Simulation summary

Calculations on Cs2BiInF6 (Fm-3m) with DFT (r2SCAN) yield a volume of 22.8 Å³ per atom.

Measurements on CsFeCl4 (Pnma) find a volume of 32.85 Å³/atom (diffraction). Calculations on tetragonal CsFeCl₄ (No. 88) with r²SCAN+rVV10 yield a volume of 33.0 Å³ per atom.

Calculations on tetragonal Na₂ZnSn₅ (No. 122) with DFT (PBE) yield a net moment of 0.00 μB per atom.

Calculations on trigonal RbLu₂AsS₂ (No. 164) with hybrid DFT (HSE06) yield a calculated least direct gap of 2.45 eV.

Calculations on orthorhombic NaMnVO₄ (No. 63) with r²SCAN+U yield an energy of formation of -2.27 eV per atom.

Calculations on clinopyroxene NaCrGe₂O₆ with DFT (PBE) yield a calculated least direct gap of 1.52 eV.

Calculations on BaCdAu2(CN)6 (P1) with DFT (r2SCAN) yield a density of 3.81 g/cm³, an energy above competing phases of 322 meV/atom and a cohesive energy of 5.22 eV/atom.

With hybrid DFT (HSE06), we obtain for monoclinic Bi₂CuO₂I₃ (No. 11) a calculated least direct gap of 0.35 eV.

With DFT (r2SCAN), we obtain for monoclinic TlCdVO₄ (No. 9) a net moment of 0.00 μB per atom.

Calculations on trigonal MgB₂C₂ (No. 164) with DFT (r2SCAN) yield an energy of formation of -0.02 eV per atom.

Calculations on rhombohedral CsSc₂InSe₄ (No. 166) with r²SCAN+rVV10 yield an energy of formation of -1.61 eV per atom.

Calculations on trigonal BaLa₂ThO₆ (No. 164) with hybrid DFT (HSE06) yield a calculated least direct gap of 4.60 eV.